DFT-PBE predicts that tetragonal Al₅P₄As (I4̄m2) (remark: doubtful) has an effective mass of electrons of 0.35 m_e.
WC predicts that Co2Cu2Al (Imm2) (-1.5% uniaxial strain along [100], other dimensions held) has an electronic density of states near the Fermi level (within about 0.2 eV) of 0.657 states/eV per atom, a spin polarization P close to the Fermi level of -36.32 % and a max. atomic spin moment ms of 1.470 μB.
DFT-r2SCAN predicts that triclinic Pb₂VO₂F₅ (P1̄) has a net magnetization of 0.00 μB/atom.
DFT-r2SCAN predicts that trigonal La₂MgIn₉ (P3̄m1) ((0001) in-plane biaxial strain of -1.5%) has a (0001) out-of-plane strain of 0.850 %.
GFN1-xTB (tight binding) gives tetragonal SnSiGe₂ (P4̄m2) an average volume per atom of 25.4 Å3/atom.
DFT-PBEsol predicts that monoclinic TiVO₄ (Pc) ((010) in-plane biaxial strain of +3%) has a net magnetization of 0.17 μB/atom.
BLYP gives OsTe2 (Pa-3) an average volume per atom of 24.7 Å3/atom. Experiment gives it a volume of 21.81 Å³/atom (diffraction).
rev-vdW-DF2 predicts that monoclinic WMoO₆ (P2₁/m) ((001) in-plane biaxial strain of +0.75%) has an average volume per atom of 12.8 Å3/atom.
DFT-PBEsol predicts that rhombohedral nickel orthotellurate (R3) ((0001) in-plane biaxial strain of +2%, no out-of-plane cell relaxation) has a max. atomic spin moment ms of 1.477 μB, an E_strain of 10.33 meV atom⁻¹ and a mean in-plane normal stress in the tension-positive convention of 8.148 GPa. In experiments on unstrained Ni3TeO6 (R3), the ordered moment is 2.03 μB (for Ni, neutron powder diffraction).
EAM (force field) gives Ta (Fm-3m) an average volume per atom of 18.6 Å3/atom. In the lab, Ta (P-421m) shows a volume of 18.41 Å³/atom (diffraction).
DFT (LDA) predicts that Mo2S2SeTe (P3m1) has an average volume per atom of 19.4 Å3/atom.
SevenNet-l3i5 (machine-learned potential) predicts that monoclinic CoNi₃GeSi₃ (Pm) has a wavenumber of the lowest-lying optical phonon at the Brillouin zone centre (negative if imaginary) of 135.0 cm-1.